Calculated properties

When Zn2Si (Fm-3m) is calculated with vdW-DF3-opt1 (remark: without LO-TO splitting), the highest zone-center phonon is 241 cm⁻¹.
When In2Ba6ON (Fm-3m) is calculated with TM, the density of states within about 0.4 eV of the Fermi level is 0.863 states/eV per atom.
When NiFePt2Ca4N2 (I4/mmm) is calculated with MACE-MPA-0 (machine-learned potential) (remark: without LO-TO splitting), the highest zone-center phonon is 764 cm⁻¹.
When thortveitite-type In2Si2O7 (-0.8% uniaxial strain along [010]) is calculated with optB86b-vdW, the volume is 12.2 Å³ per atom. Experiment gives unstrained In2Si2O7 (C2/m) a volume of 11.89 Å³/atom (300 K, diffraction).
We ran r²SCAN on Au2KPSe4 (I222) and found that its electron effective mass is 0.78 electron masses.
We ran PBEsol on Zn2CdBe2S5 (R3m) and found that its lowest optical phonon at the zone centre (negative if imaginary) is 42.38 cm⁻¹, its mean electronic relative permittivity is 5.895, its long-wavelength refractive index (mean over directions) is 2.428 and its birefringence (extraordinary less ordinary index) is 0.073.
When orthorhombic SiS2 (+3% uniaxial strain along [100], other dimensions held) is calculated with HSE06+D3, the calculated band gap is 4.10 eV.
When CsRbS (P42/mmc) is calculated with r2SCAN+rVV10, the hole mass (harmonic mean over directions) is 2.146 m_e.
We ran r²SCAN on Ge3Sn6C (R3m) and found that its lowest optical phonon at the zone centre (negative if imaginary) is 28.57 cm⁻¹.
When T′-La2CuO4 (I4/mmm) (+1% biaxial strain in the (001) plane) is calculated with HSE06, the density of states within about 0.2 eV of the Fermi level is 0.087 states/eV per atom.
We ran PBEsol on Zn2Pd3Hf (P4/mmm) and found that its resistivity times mean free path, ρλ (along c) is 18.87 10⁻¹⁶ Ω m².
When AuRb5I4 (I4/mmm) (on the lattice of Cs5AuI4) is calculated with HSE06, the calculated band gap is 3.46 eV.